Simulation summary

GeV$_4$O$_{10}$ [#136] by DFT (r2SCAN) → net magnetic moment μ 0.00 μB per atom
C$_3$H$_3$S$_2$Br [#11] by r²SCAN+D4 → net magnetic moment μ 0.00 μB per atom
EuIrGe$_3$ [#107] by DFT (r2SCAN) → net magnetic moment μ 0.00 μB per atom [experiment: saturation moment per atom 1.4 μB (single crystal, in a saturating field, high-field magnetization)]
LuC [Pm-3m] by DFT (r2SCAN) → net magnetic moment μ 0.00 μB per atom
Ga$_4$B$_9$N$_9$Se$_4$ [#156] by r²SCAN+rVV10 → net magnetic moment μ 0.00 μB per atom
RbKCrBr$_4$ [#4] by r²SCAN+rVV10 → net magnetic moment μ 0.00 μB per atom
Li$_5$GaO$_4$ [#115] by DFT (r2SCAN) → net magnetic moment μ 0.00 μB per atom
InPaF$_6$ [#148] by DFT (r2SCAN) → net magnetic moment μ 0.00 μB per atom
Ni3Si [I-4] by DFT (r2SCAN) → net magnetic moment μ 0.00 μB per atom
Na$_2$Sr(O$_2$)$_2$ [#122] by DFT (r2SCAN) → net magnetic moment μ 0.00 μB per atom
Ba$_3$Si$_8$ [#155] by DFT (r2SCAN) → net magnetic moment μ 0.00 μB per atom
LiLaAg2P2 [P-3m1] by hybrid DFT (HSE06) → net magnetic moment μ 0.00 μB per atom
In$_2$PbP$_2$ [#194] by DFT (r2SCAN) → net magnetic moment μ 0.00 μB per atom
NaCuMnSe2 [P63mc] by DFT (r2SCAN) → net magnetic moment μ 0.00 μB per atom
Na$_2$CaCuF$_7$ [#74] by DFT (r2SCAN) → net magnetic moment μ 0.00 μB per atom
MnO$_2$ [#10] by r²SCAN+U → net magnetic moment μ 0.67 μB per atom
cubic spinel AgIn$_5$S$_8$ [#216] by DFT (r2SCAN) → net magnetic moment μ 0.00 μB per atom
PuV$_2$O$_7$ [#36] by DFT (r2SCAN) (remark: the magnetic order is undecided) → net magnetic moment μ 0.40 μB per atom
Y2Cu2SeS3 [P-1] by r²SCAN+D4 → net magnetic moment μ 0.00 μB per atom
Ca$_3$Ni$_7$Si$_2$ [#166] by DFT (r2SCAN) → net magnetic moment μ 0.00 μB per atom
KBF$_4$ [#216] by DFT (PBE) → net magnetic moment μ 0.00 μB per atom
Bi$_2$MgHfO$_6$ [#146] by DFT (r2SCAN) → net magnetic moment μ 0.00 μB per atom
Co(IO$_3$)$_2$ [#4] by DFT (r2SCAN) → net magnetic moment μ 0.33 μB per atom
TlAlCrF7 [Cmcm] by r²SCAN+rVV10 → net magnetic moment μ 0.00 μB per atom
perovskite CaRhO$_3$ by DFT (r2SCAN) → net magnetic moment μ 0.20 μB per atom
Li$_2$MnF$_5$ [#2] by r²SCAN+rVV10 → net magnetic moment μ 0.50 μB per atom
Rb$_3$KNa$_2$P$_2$ [#156] by r²SCAN+rVV10 → net magnetic moment μ 0.00 μB per atom
Hf2NbN3 [P-3m1] by DFT (r2SCAN) → net magnetic moment μ 0.00 μB per atom
YNiP [#194] by DFT (r2SCAN) → net magnetic moment μ 0.00 μB per atom
Al8V5O20(PO4)3 [P1] by r²SCAN+U → net magnetic moment μ 0.00 μB per atom
LaRh$_5$As$_3$ [#63] by DFT (r2SCAN) → net magnetic moment μ 0.00 μB per atom
HfFe$_4$Si$_2$ [#58] by DFT (r2SCAN) → net magnetic moment μ 0.00 μB per atom